First-principles data

HISS gives HfSn2S3Se3 in R3 (keeping the TiSn2S3Se3 lattice) a calculated direct gap E_g,dir of 1.897 eV.

TPSSh gives NaLi2AgI4 in I-42m (uniaxial strain ε = -3% along [110]) a calculated direct gap E_g,dir of 4.071 eV.

DD-r2SCANH predicts that ZnTe in F-43m (uniaxial strain ε = -0.8% along [111]) has a calculated direct gap E_g,dir of 2.475 eV. Measurements on unstrained ZnTe (F-43m) find a band gap of 2.26 eV (298 K).

HSE12s gives TaRuAs in F-43m a calculated direct gap E_g,dir of 1.716 eV.

r2SCAN50 predicts that AgAlS2 in R-3m has a calculated direct gap E_g,dir of 5.823 eV. As measured, AgAlS2 (I-42d) has a band gap of 3.13 eV (single crystal, room-temperature gap).

HSE06 predicts that Pb3CdS2Se2 in R3m (uniaxial [11-20] strain of -4.5%, laterally clamped) has a calculated direct gap E_g,dir of 0.936 eV, a strain-induced change in total energy of 16.06 meV/atom and a uniaxial tensile stress (negative in compression) of -4.638 GPa.

r²SCAN gives MgY4Se7 in Cm (+1% uniaxial strain along [010]) (remark: doubtful: this method may have relaxed the cell to another structure than the given one) a calculated direct gap E_g,dir of 1.550 eV.

HSE06 gives lithium niobite (LiNbO2) a calculated direct gap E_g,dir of 2.429 eV.

SCAN+rVV10 gives Al4PAs2Sb in P-42m a calculated direct gap E_g,dir of 0.856 eV.

r2SCAN+SOC predicts that NaAcSbH in P-6m2 (uniaxial strain ε = +1% along [0001]) has a calculated direct gap E_g,dir of 1.115 eV.

DSH gives BaZrO3 in I4/mcm (biaxially strained by -3% in the (001) plane) a calculated direct gap E_g,dir of 6.214 eV. In the lab, unstrained BaZrO3 (cubic perovskite, Pm-3m) shows a smallest direct gap of 4.89 eV (UV-visible transmittance).

HSE06 predicts that cubic antiperovskite Ca3GeO in Pm-3m (at 2 GPa) has a calculated direct gap E_g,dir of 0.486 eV. In experiments on Ca3GeO (Imma) at ambient pressure, the band gap is 0.8 eV (powder, diffuse reflectance).

DD-PBE0 predicts that Sr2SeI2 in P-3m1 (keeping the Sr2TeI2 lattice) has a calculated direct gap E_g,dir of 5.039 eV.

DD-RSH-CAM+SOC gives SbNTe in P21/c (biaxially strained by +3% in the (001) plane) a calculated direct gap E_g,dir of 1.456 eV.

PBEsol predicts that TiSiC2 in P-4m2 (uniaxial strain ε = +2% along [001]) (remark: doubtful: the gap is so narrow that the bands may be crossed or inverted) has a calculated direct gap E_g,dir of 0.105 eV.

r²SCAN predicts that Mg7CdO8 in Cmmm (keeping the Mg7ZnO8 lattice) has a calculated direct gap E_g,dir of 4.641 eV.